{"compound": "HfTiNi3CuGa2", "space_group": "P3m1", "system": "1 + 1 superlattice", "method": "PET-OMat-S (machine-learned potential)", "shear modulus (Hill average) [GPa]": 59.13, "Young's modulus (Hill average) [GPa]": 156.4, "elastic constant C11 [GPa]": 237.9, "elastic constant C12 [GPa]": 117.4, "elastic constant C13 [GPa]": 93.84, "elastic constant C33 [GPa]": 236.6}
{"compound": "ZnCdTi2O6", "space_group": "R3", "system": "(2,2) superlattice", "method": "HSE06", "formation energy [eV per atom]": -2.45}
{"compound": "ZnGa2Se2S2", "space_group": "Cmm2", "system": "1 + 1 superlattice", "method": "mBJ", "remark": "doubtful", "hole mass (harmonic mean over directions) [m_e]": 0.875}
{"compound": "Sc6HfZr", "space_group": "Pm", "system": "1 + 1 superlattice", "method": "TM", "remark": "doubtful: it includes the strain energy of another functional's geometry", "formation energy [eV per atom]": 0.01}
{"compound": "MgP2", "space_group": "I4122", "method": "GLLB-SC", "calculated band gap [eV]": 2.43}
{"compound": "BaSrPb2Br2", "space_group": "R-3m", "system": "2 + 2 superlattice", "method": "PBEsol", "formation energy [eV per atom]": -1.34}
{"compound": "ZrTiO4", "space_group": "Pmmm", "system": "(1,1) superlattice", "method": "rigid-ion Morse (force field)", "volume [Å³ per atom]": 11.8}
{"compound": "LaCuZn2Ge", "space_group": "Imm2", "method": "SOGGA", "density of states within about 0.4 eV of the Fermi level [states/eV per atom]": 0.378}
{"compound": "B4SbAsP2", "space_group": "Pm", "system": "(1,1) superlattice", "method": "PBEsol+D3(BJ)", "remark": "doubtful: the gap is so narrow that the bands may be inverted", "mean electron effective mass [electron masses]": 0.29}
{"compound": "Ag2SiSTe2", "space_group": "Cmc21", "method": "r2SCAN", "calculated band gap [eV]": 0.82}
{"compound": "α-Pt2Si", "method": "AM05", "volume [Å³ per atom]": 15.2, "experimental value": "volume 15.49 Å³/atom (diffraction)"}
{"compound": "Pd2Al", "space_group": "I4/mcm", "method": "HSE06", "calculated band gap [eV]": 0.00}